| formula | space group | system | method | volume [Å³/atom] | experimental value |
|---|---|---|---|---|---|
| lanthanum gadolinium selenide (La6GdSe8) | Fm-3m | -1.2% biaxial strain in the (001) plane | PET-OMat-S (machine-learned potential) | 29 | - |
| As5 Ga6 Sb1 | P3m1 | - | MACE-MPA-0+D3(BJ) (machine-learned potential) | 24 | - |
| intermetallic Y2Pt | Pnma | - | r2SCAN meta-GGA | 25 | - |
| intermetallic Ti3Ru2Ir | I4/mmm | I4/mmm order with 56% unlike pairs | DFT (PBEsol) | 14 | - |
| molybdenum zinc carbide (Mo2ZnC) | R-3m | - | DFT (PBEsol) | 13 | - |
| rutile niobium dioxide | - | - | HSE06 hybrid DFT | 12 | NbO2 (I41/a): volume = 11.69 Å³/atom (diffraction) |
| C3 N2 Ti3 V2 | I4/mmm | - | DFT (PBEsol) | 9 | - |
| zirconium chromium germanide (ZrCr6Ge6) | P6/mmm | - | r2SCAN meta-GGA | 14 | - |